Simulation summary

According to r2SCAN+D3(BJ), C₂H₉N₄O₄As (space group Cc) (at 0.5 GPa) has a calculated minimum vertical band gap of 5.384 eV.

According to r²SCAN, Cs₂MgZnP₂ (space group P4̄m2) has a ΔE_f of -0.6 eV/atom.

At the PBEsol level, HfZr2Mn3 (space group P-3m1) (spins ferromagnetic) shows a V/N of 16 Å^3/atom.

At the PET-OMat-S (machine-learned potential) level, Ni₃Cd (space group Pmm2) shows a V/N of 13 Å^3/atom.

At the PET-OMat-S+D3(BJ) (machine-learned potential) level, wurtzite ZnTe (space group P63mc) shows an incompressibility of 49 GPa. Experimentally, ZnTe (F-43m) has a bulk modulus of 51 GPa.

At the PBEsol level, Mn₅CuGe₂ (space group Amm2) (-2% axial strain in the [010] direction) shows a DOS within ~0.2 eV of E_F of 0.854 states/eV per atom, a spin polarization near the Fermi level of 33.21 %, a largest local magnetic moment (spin contribution) of 1.910 μ_B, a total energy per atom referenced to zero strain of 3.562 meV per atom and a uniaxial stress (tension positive) of -4.888 GPa.

At the r²SCAN level, In₅PBi₄ (space group I4̄) (at 3 GPa) shows a V/N of 33 Å^3/atom.

According to PBEsol, TaCu₂In (space group P4/mmm) has a ρ_calc of 11.55 g/cm3, an average nearest-neighbour interatomic distance of 2.722 Å, an a-axis length of 2.908 Å, a lattice parameter c of 7.187 Å and a mean distance between the copper site and the 9 closest atoms of 2.751 Å.

At the HSE06 level, anti-K2NiF4-type Ca₄Bi₂O (under biaxial strain of +4.5% in the (100) plane) shows a calculated bandgap of 1.2 eV.

According to SevenNet-0 (machine-learned potential), NbFeAs (space group P-62m) (remark: not the ground state) has a lowest ω_opt(Γ) (< 0 if imaginary) of 74.97 cm-1.

At the PBEsol level, AgInSnTe₄ (space group I4̄) shows a calculated minimum vertical band gap of 0.421 eV.

At the mBJ level, AgAlTe₂ (silver aluminium telluride) (space group I4̄2d) (under biaxial strain of -1.5% in the (100) plane) shows a direction-averaged hole mass m_h (harmonic mean) of 0.452 m_e.

At the MACE-MPA-0 (machine-learned potential) level, SrAg2Te2 (space group P-3m1) shows a lowest ω_opt(Γ) (< 0 if imaginary) of 28.13 cm-1.

At the AM05 level, Cr₂Hf₂C₃ (space group R3m) (remark: doubtful: it includes the strain energy of another functional's geometry) shows a ΔE_f of -0.4 eV/atom.

At the SG4 level, Ta₄IrCu₃ (space group Pmmm) shows a DOS within ~0.2 eV of E_F of 0.744 states/eV per atom.

According to PBEsol, AgCu₆ (space group R3̄m) has a DOS within ~0.2 eV of E_F of 0.308 states/eV per atom.

At the PBEsol level, Sb₂B₂P₃As (space group P3m1) shows a lowest ω_opt(Γ) (< 0 if imaginary) of 18.35 cm-1.

At the SCAN level, Sn3Cd3SSe5 (space group P3m1) (remark: doubtful: it includes the strain energy of another functional's geometry) shows a ΔE_f of -0.4 eV/atom.

According to PBEsol, LiSeAsS (space group Cm) (under biaxial strain of -0.5% in the (100) plane) has an E_onset (α = 10 μm⁻¹) of 0.562 eV, a reflectance at 589 nm of 50.41 %, a refractive index n (λ = 589 nm) of 2.625, an extinction coefficient k at 589 nm of 2.835, a refractive index n (λ = 193 nm) of 2.055 and an extinction coefficient k at 193 nm of 1.806.

According to r2SCAN+SOC, BaSr₂Ag₄ (space group Immm) (remark: doubtful: it includes the strain energy of another functional's geometry) has a ΔE_f of -0.3 eV/atom.

At the rSCAN level, FeIr₃ (space group Pm3̄m) (fixed UIr₃ cell) shows a DOS within ~0.2 eV of E_F of 1.021 states/eV per atom, a mean Fermi velocity ⟨v_F⟩ of 3.601 10⁵ m/s, a spin polarization near the Fermi level of -3.64 % and a largest local magnetic moment (spin contribution) of 3.494 μ_B.

At the LDA (VWN) level, Zr₅Cu₂Al (space group I4/mmm) shows a calculated bandgap of 0.0 eV.

According to MACE-MPA-0 (machine-learned potential), RbAlHf₂O₆ (space group P4/mmm) has a Voigt–Reuss–Hill shear modulus of 82.85 GPa, a VRH Young's modulus of 209.0 GPa, an elastic stiffness c11 of 313.9 GPa, an elastic stiffness c12 of 71.05 GPa, an elastic stiffness c13 of 52.17 GPa and an elastic stiffness c33 of 334.9 GPa.

According to HSE06, Mg3Nb6O11 (space group P-3m1) (-2.25% biaxial strain in the (0001) plane, other dimensions held) has a calculated minimum vertical band gap of 1.686 eV, a total energy per atom referenced to zero strain of 19.77 meV per atom and an average in-plane stress (tensile positive) of -12.14 GPa.